Computed values

Cu2CdSiS4 (space group Pmn21) / hybrid DFT (HSE06) / calculated minimum direct energy gap 2.340 eV; vs lab value: band gap = 2.45 eV (orthorhombic)
beta-barium hexafluorozirconate, -1.5% biaxial strain in the (001) plane / DD-r²SCANH / calculated minimum direct energy gap 11.93 eV
rhombohedral cadmium metastannate (space group #167) / hybrid DFT (HSE06) / calculated minimum direct energy gap 2.516 eV; vs lab value: CdSnO3 (Pnma): optical gap = 3.0 eV (at an unstated temperature)
WZ indium phosphide / evGW0@PBEsol / calculated minimum direct energy gap 1.240 eV; vs lab value: InP (P63mc): band gap = 1.42 eV (nanostructure, 300 K, photoluminescence)
tetragonal YGaOSe₂ (space group #129) / hybrid DFT (HSE06) / calculated minimum direct energy gap 1.789 eV
monoclinic LuS₂ (space group #12) / hybrid DFT (HSE06) / calculated minimum direct energy gap 3.138 eV
hexagonal lead selenide (space group #186) / TPSS (remark: doubtful: the gap is so narrow that the bands may be crossed or inverted) / calculated minimum direct energy gap 0.102 eV; vs lab value: PbSe (rocksalt, Fm-3m): smallest direct gap = 0.29 eV (300 K)
rhombohedral In₄Ga₃P₃As₄ (space group #160) / DFT (r2SCAN) / calculated minimum direct energy gap 0.335 eV